Simulation summary

Al$_{3}$Se$_{2}$S$_{2}$ in #12; DFT-PBEsol; transverse speed of sound in a polycrystal 3.325 km/s; elastic Debye temperature 413.6 K
MgSn2O3 in Pmm2; SevenNet-l3i5 (machine-learned potential); formation energy -1.53 eV per atom
Ag2Zn2TeO6 in C2/m, at 4 GPa; DFT-PBEsol; lowest optical phonon at the zone centre (negative if imaginary) 52.46 cm⁻¹
Fe3GaZn2 in P6/mmm; DFT-HSE06 (remark: not the ground state); net magnetic moment 0.00 μB per atom
Mg3HgZn2S2Se4 in P1; PET-OMat-S+D3(BJ) (machine-learned potential); bulk modulus 56 GPa
AlN in #225, ε$_{biax}$ = -1% in the (111) plane; DFT-r2SCAN; calculated smallest direct gap 6.842 eV [observed: AlN (F-43m): smallest direct gap 5.93 eV (film, spectroscopic ellipsometry)]
RbZnAs in #187; DFT-PBEsol (remark: doubtful: the gap is so narrow that the bands may be inverted); hole mass (harmonic mean over directions) 0.152 m_e
t-HfO$_{2}$, under uniaxial strain of +4.5% in the [001] direction; DFT-HSE06; mean transverse strain -0.370 %
GaB$_{2}$N$_{3}$ in #156; rMS-RPBEl; calculated smallest direct gap 3.521 eV
Cr$_{2}$Ru$_{5}$Ir in #139; DFT-PBEsol (remark: not the ground state; doubtful); density of states within about 0.4 eV of the Fermi level 1.109 states/eV per atom; shear modulus (Hill average) 183.9 GPa; Young's modulus (Hill average) 465.7 GPa; highest zone-centre vibration of the computed cell 271.4 cm⁻¹; Poisson's ratio (Hill average) 0.266; longitudinal speed of sound in a polycrystal 6.717 km/s
MgHg2ZnTe4 in R3m; MACE-MPA-0 (machine-learned potential); bulk modulus 36 GPa
In2Ga3P3O3 in Pmm2; DFT-PBEsol; mean electron effective mass 0.16 electron masses